Ce(IO3)2F2 (Pna21): theory against experiment

Volume: calculated: r2SCAN 15.21 Å³/atom | experiment: 14.69 Å³/atom (100 K, diffraction)